{"compound": "BeBa2N2", "space_group": "No. 139", "method": "r2SCAN", "lowest ω_opt(Γ) (< 0 if imaginary) [1/cm]": 72.71}
{"compound": "WRh2", "space_group": "Immm", "method": "PBEsol", "polycrystalline Poisson's ratio ν (Hill average)": 0.302, "longitudinal sound velocity vl (polycrystalline) [km/s]": 5.756, "aggregate shear-wave velocity VS [km/s]": 3.065, "θD from elastic constants [K]": 421.5}
{"compound": "CdPbSSe", "space_group": "No. 160", "method": "PBEsol", "E_f [eV atom⁻¹]": -0.52}
{"compound": "CrB-type yttrium monosilicide", "space_group": "No. 63", "system": "uniaxial strain ∥ [100]: -1.6%", "method": "PBEsol", "D(E) averaged from about 0.2 eV below to about 0.2 eV above EF [states/eV per atom]": 0.555, "average vF [10⁵ m/s]": 4.194, "E(ε) − E(0) [meV per atom]": 2.499, "axial stress under uniaxial loading (tensile positive) [GPa]": -2.285}
{"compound": "Zn4SSe3", "space_group": "P3m1", "method": "PBEsol", "remark": "without LO-TO splitting", "highest optical phonon frequency at Γ [1/cm]": 314}
{"compound": "Ir2ZrSSe5", "space_group": "No. 8", "system": "at 1.5 gigapascals", "method": "HSE06", "theoretical VBM–CBM gap [eV]": 0.00}
{"compound": "SiGe", "space_group": "No. 186", "system": "+1% biaxial strain parallel to (10-10), zero out-of-plane strain", "method": "r2SCAN", "lowest ω_opt(Γ) (< 0 if imaginary) [1/cm]": 68.17}
{"compound": "CuAcSeO6", "space_group": "No. 149", "method": "r²SCANh", "highest spin moment of any atom [μB]": 0.992}
{"compound": "Ca2MgF6", "space_group": "No. 162", "method": "LDA", "mh* (harmonic average over directions) [m_e]": 1.915}
{"compound": "BaLaN4", "space_group": "C2", "method": "HSE06", "remark": "doubtful: it includes the strain energy of another functional's geometry", "E_f [eV atom⁻¹]": -0.57}
{"compound": "lithium zirconate (Li2ZrO3)", "space_group": "No. 15", "lab value": "smallest direct gap 5.5 eV (powder, UV-vis diffuse reflectance)", "method": "HSE06", "theoretical Eg (direct) [eV]": 6.377}
{"compound": "GeSnO", "space_group": "No. 156", "method": "rVV10", "D(E) averaged from about 0.2 eV below to about 0.2 eV above EF [states/eV per atom]": 0.589, "average vF [10⁵ m/s]": 5.835}
{"compound": "AlB3N4", "space_group": "No. 215", "system": "uniaxial [110] strain of -1.5%, laterally clamped", "method": "PBEsol", "E(ε) − E(0) [meV per atom]": 3.439, "axial stress under uniaxial loading (tensile positive) [GPa]": -10.49}
{"compound": "Sr2SeF2", "space_group": "No. 139", "method": "GLLB-SC", "mh* (harmonic average over directions) [m_e]": 0.964}
{"compound": "PbSnSi2O8", "space_group": "No. 65", "method": "PET-OMat-S (machine-learned potential)", "remark": "without LO-TO splitting", "highest optical phonon frequency at Γ [1/cm]": 763}
{"compound": "In4AsP3", "space_group": "Pm-3m", "system": "-1% uniaxial strain along [110]", "method": "r2SCAN", "remark": "without LO-TO splitting", "highest optical phonon frequency at Γ [1/cm]": 250}